{"compound": "alpha-PtO2", "space_group": "P-3m1, no. 164", "method": "DFT-LDA", "calculated bandgap [eV]": 1.3, "observed": "PtO2 (P-3m1): band gap = 1.3 eV (film, optical)"}
{"compound": "GeSi2N4", "space_group": "I-42d, no. 122", "method": "HSE06 hybrid DFT", "calculated bandgap [eV]": 4.7}
{"compound": "Au2O3", "space_group": "Fdd2, no. 43", "method": "HSE06@PBE", "calculated bandgap [eV]": 2.5}
{"compound": "Hf3WO8(010) surface", "space_group": "Cmmm, no. 65", "system": "3.5 Å thick film", "method": "DFT (PBE)", "calculated bandgap [eV]": 0.0}
{"compound": "Nb2CN", "space_group": "P4/mmm, no. 123", "method": "WC", "calculated bandgap [eV]": 0.0}
{"compound": "Ti3SnSi4S16", "space_group": "I-4m2", "method": "PBE+D3(BJ)", "calculated bandgap [eV]": 0.6}
{"compound": "Mg3SeO6", "space_group": "R-3", "method": "DFT (PBE)", "calculated bandgap [eV]": 2.5}
{"compound": "B2CTe", "space_group": "R3m, no. 160", "system": "2D form, 4-layer", "method": "optB86b-vdW", "calculated bandgap [eV]": 0.0}
{"compound": "Mg4Zn2CdO7", "space_group": "C2/m", "method": "HSE03", "calculated bandgap [eV]": 3.0}
{"compound": "Ge4Si", "space_group": "C2/m, no. 12", "method": "WC", "calculated bandgap [eV]": 0.2, "observed": "Ge0.8Si0.2 (alloy, Fd-3m): band gap = 0.86 eV (single crystal)"}
{"compound": "NaBiO2(001) surface", "space_group": "C2/c, no. 15", "system": "4.8 Å thick film", "method": "HSE06 hybrid DFT", "calculated bandgap [eV]": 3.5}
{"compound": "3R-CuInO2(11-20) surface", "system": "10.1 Å thick film", "method": "PW91", "calculated bandgap [eV]": 0.2}